Benchmark for WSe2 (P63/mmc)

### Density
| source | value | notes |
|---|---|---|
| DFT (PBE) | 7.79 g/cm³ | calculated |
| HSE06+D3 | 10 g/cm³ | calculated |
| experiment | 9 g/cm³ | hexagonal |
| experiment | 9.2 g/cm³ | - |
| experiment | 9.32 g/cm³ | - |

### Cohesive energy
| source | value | notes |
|---|---|---|
| DFT (PBE) | 5.11 eV/atom | calculated |
| experiment | 5.13 eV per atom | heats of formation |

### Direct gap
| source | value | notes |
|---|---|---|
| DFT (PBE) | 1.53 eV | calculated |
| HSE06+D3 | 2.12 eV | calculated |
| experiment | 1.62 eV | smallest direct gap, 300 K, piezoreflectance |
| experiment | 1.78 eV | smallest direct gap, 2H, single crystal, 117 K, A exciton series limit, n = 2 to 5, thickness above 200 nm, exciton absorption series |
| experiment | 1.73 eV | smallest direct gap, 2H |

### Band gap
| source | value | notes |
|---|---|---|
| HSE06+D3 | 1.21 eV | calculated |
| an optimally tuned hybrid with spin-orbit coupling | 1.01 eV | calculated |
| DFT (PBE) | 1.47 eV | calculated |
| experiment | 1.2 eV | indirect |
| experiment | 1.3 eV | 2H, time-resolved ARPES |
| experiment | 1.22 eV | indirect |

### Formation energy
| source | value | notes |
|---|---|---|
| DFT (PBE) | -0.561 eV/atom | calculated |
| HSE06+D3 | -0.637 eV/atom | calculated |
| experiment | -190.2 kJ/mol, or -0.6571 eV/atom | formation enthalpy, 298.15 K, third-law evaluation of vapour pressures at 1173-1423 K, uncertainty 10 kJ/mol, Knudsen effusion |

### Static dielectric constant
| source | value | notes |
|---|---|---|
| HSE06+D3 | 12.4 | calculated |
| experiment | 9 | along c |
| experiment | 16 | in the basal plane |

### Highest zone-center phonon (calculated without LO-TO splitting)
| source | value | notes |
|---|---|---|
| HSE06+D3 | 329 cm⁻¹ | calculated |
| experiment | 310 cm⁻¹ | resonant Raman scattering |

### Volume
| source | value | notes |
|---|---|---|
| HSE06+D3 | 18.93 Å³/atom | calculated |
| DFT (PBE) | 24.28 Å³/atom | calculated |
| experiment | 20.15 Å³/atom | diffraction |